Computed values

Calculations on LiCsCl2 [P4/nmm] with DFT (PBEsol) yield a formation energy of -2.0 eV per atom.

Calculations on Mg substituting for Al (site 2 of 2) in GaAlN2 [P3m1] (1 in 8) with DFT (PBE) (remark: doubtful: the moment doesn't fit the electron count, so bands are partly filled on this k-mesh) yield a total spin magnetic moment of the cell of 0.683 μB and a maximum atom-resolved spin moment of 0.117 μB.

Calculations on a substitutional Br impurity at the S site (site 3 of 4) in a sheet of Hf3S4Se2 (sublattice concentration 1/12) with HSE03 (remark: doubtful) yield a work function Φ of 4.8 eV.

With r2SCAN+rVV10, we obtain for the (110) surface of rock-salt TaC [Fm-3m] (15.7 Å film) a density of electronic states g(E) within roughly 0.2 eV on either side of the Fermi level of 0.315 states/eV per atom.

With DFT (PBE), we obtain for the (010) surface of Pd7Ga3 [C2/m] (4.1 Å film) a surface energy γ of 1.3 J/m2.

Calculations on the (110) surface of Hf2CN [P4/mmm] (6.8 Å film) with SevenNet-l3i5 (machine-learned potential) yield a surface energy γ of 1.6 J/m2.

With DFT (PBEsol), we obtain for MoWSi4 [Cmme] a lattice parameter a of 4.523 Å, a cell parameter along the b axis of 7.820 Å and a unit-cell edge length c of 9.050 Å.

Calculations on a NiPdSi2(010) slab [Pmc21] (5.8 Å thick) with DFT (PBEsol) yield a density of electronic states g(E) within roughly 0.2 eV on either side of the Fermi level of 0.527 states/eV per atom.

Calculations on the (010) surface of TaVO5 [P21/m] (3.7 Å film) with r2SCAN+rVV10 yield an ionization potential of 7.2 eV.

Calculations on AlScBr6 [R-3] with DFT (PBE) yield a direction-averaged hole mass mh (harmonic mean) of 0.618 mₑ.

Calculations on a Co2AsI(11-20) slab [P-6m2] (5.4 Å thick) with DFT (PBEsol) yield a work function Φ of 4.8 eV.

Calculations on a 2D slab of GaIn2S3 with DFT (PBE) yield an ionization potential of 6.3 eV.

Calculations on a 2D slab of Cr2ICl2Br3 with r2SCAN meta-GGA yield a net spin moment of 0.8 μB/atom.

With BLYP, we obtain for a tantalum digermanide(0001) slab [P6222] (9.0 Å thick) a density of electronic states g(E) within roughly 0.2 eV on either side of the Fermi level of 0.840 states/eV per atom.

With DFT (PBEsol), we obtain for NbW2CN2 [C2] a calculated band-gap energy of 0.0 eV.

With DFT (PBEsol), we obtain for Ti3NbC4 [R-3m] a density of electronic states g(E) within roughly 0.4 eV on either side of the Fermi level of 0.240 states/eV per atom.

With DFT (PBEsol), we obtain for MgZnSSe [P3m1] a one-third of the trace of the high-frequency dielectric tensor of 5.530 and an orientationally averaged refractive index in the long-wavelength limit of 2.352.

Calculations on a delta-titanium hydride(110) slab [Fm-3m] (6.2 Å thick) with BLYP yield a work function Φ of 3.0 eV.

With r2SCAN+D3(BJ), we obtain for Ta substituting for W (site 1 of 2) in W3MoS8 [P-6m2] (16.7% Ta) a calculated occupied-unoccupied gap of 0.000 eV.

With optB88-vdW, we obtain for kesterite ZnAg2SiSe4 an electron effective mass of 0.09 mₑ.

With AM05, we obtain for Ta2O5 [Cmmm] a calculated Eg (direct) of 2.731 eV. When Ta2O5 (Amm2) is measured, the band gap is 4.0 eV (powder, diffuse reflectance).

With DFT (PBE), we obtain for In2SrAs2 [P63/mmc] a formation energy of -0.6 eV per atom.

Calculations on a GeSiCSn(11-20) slab [P3m1] (3.8 Å thick) with DFT (PBE) yield a surface energy γ of 0.7 J/m2.

With r2SCAN+D3(BJ), we obtain for a 2D slab of In2SeS [P-3m1] (1-layer slab) (remark: doubtful) an ionization potential of 6.4 eV.

Calculations on a neutral C vacancy (site 3 of 3) in Zr4WC5 [R-3m] (30-atom cell, from the pure elements) with MACE-MPA-0 (machine-learned potential) yield an E_form of -0.3 eV.

With r2SCAN meta-GGA, we obtain for a 2D slab of molybdenum trioxide-II (1-layer slab) a direction-averaged hole mass mh (harmonic mean) of 1.169 mₑ.

With DFT (PBEsol), we obtain for a neutral O-site vacancy in manganese(II) oxide [R-3m] (28-atom simulation cell) a total spin magnetic moment of the cell of 0.000 μB and a maximum atom-resolved spin moment of 3.952 μB.

With MACE-MPA-0 (machine-learned potential), we obtain for a NiCo2Si6(100) slab [Immm] (5.7 Å thick) a surface energy γ of 1.5 J/m2.

With DFT (PBEsol), we obtain for B substituting for C in HfWCN [P3m1] (1 in 9) a density of electronic states g(E) within roughly 0.4 eV on either side of the Fermi level of 0.389 states/eV per atom.

Calculations on Co2FeBe [Fm-3m] with rev-vdW-DF2 (remark: doubtful) yield a density of electronic states g(E) within roughly 0.4 eV on either side of the Fermi level of 0.578 states/eV per atom and a spin polarization near the Fermi level of 10.53 %.

Calculations on hafnium titanate [C2/m] with mBJ yield a calculated band-gap energy of 3.9 eV. In experiments on HfTiO4 (orthorhombic, Pbcn), the optical gap is 3.42 eV (film, annealed, indirect allowed transition, XPS Hf:Ti 0.38:0.62, optical absorption).

Calculations on a neutral H interstitial in Y5Pb3 [P63/mcm] (32-atom cell, Pb-rich) with r2SCAN meta-GGA yield an E_form of -0.6 eV.